Computed values

We ran r2SCAN on BaV2Sb2 in C2/m, no. 12 and found that its calculated band gap is 0.00 eV.

We ran r2SCAN on Y3Fe2Co4Si6 in C2/m, no. 12 and found that its calculated band gap is 0.00 eV.

We ran r2SCAN+rVV10 on PtCu2P2 in Cmmm and found that its calculated band gap is 0.00 eV.

We ran r2SCAN+U+rVV10 on FeCl2 in I-42d, no. 122 and found that its calculated band gap is 2.78 eV.

We ran HSE06 on HgReCl6 in P3112 and found that its calculated band gap is 2.54 eV.

We ran HSE06 on K3Ta2TcO8F in Cmmm, no. 65 and found that its calculated band gap is 2.51 eV.

When Th2OsTe in R-3m, no. 166 is calculated with HSE06, the calculated band gap is 0.00 eV.

When Ag4CdFe2SnO8 in P1, no. 1 is calculated with HSE06, the calculated band gap is 2.10 eV.

When K2MnO4 in Pnma is calculated with r2SCANh, the calculated band gap is 1.16 eV.

When Mg3MoN4 in Pmn2_1, no. 31 is calculated with HSE06, the calculated band gap is 4.26 eV.

We ran HSE06 on RhSF in C2/m, no. 12 and found that its calculated band gap is 2.11 eV.

We ran HSE06 with spin-orbit coupling on HgBH4 in P4_2/mnm, no. 136 and found that its calculated band gap is 4.21 eV.

When CaSiO3 in R-3 is calculated with HSE06, the calculated band gap is 7.65 eV.

We ran r2SCAN on LaRhS3 in Pnma, no. 62 and found that its calculated band gap is 0.86 eV.

We ran HSE06 on DyVO4 in I41/amd (remark: 4f levels left out) and found that its calculated band gap is 4.48 eV. As measured, it has a band gap of 3.65 eV (powder, diffuse reflectance).

When TiV2O5 in Cmcm, no. 63 is calculated with r2SCAN+U, the calculated band gap is 1.10 eV.

We ran r2SCAN+rVV10 on Mg2Ga2PN5 in Pc, no. 7 and found that its calculated band gap is 3.05 eV.

When Ag2IrGa in P4/nmm, no. 129 is calculated with r2SCAN, the calculated band gap is 0.00 eV.

We ran HSE06 on LaCe2H6 in Immm, no. 71 and found that its calculated band gap is 0.00 eV.

We ran r2SCAN+U+rVV10 on Co2Sb2O5 in Pbam and found that its calculated band gap is 2.53 eV.

When LiYV2O6 in P4_2/nmc, no. 137 is calculated with r2SCAN, the calculated band gap is 0.00 eV.

When ordered Na0.8Li0.2H in Immm, no. 71 is calculated with r2SCAN, the calculated band gap is 4.42 eV.

We ran HSE06 with spin-orbit coupling on BiCdTe in R-3m, no. 166 and found that its calculated band gap is 0.00 eV.

When Tl2BeSnTe4 in I-42m, no. 121 is calculated with G0W0 with spin-orbit coupling, the calculated band gap is 1.06 eV.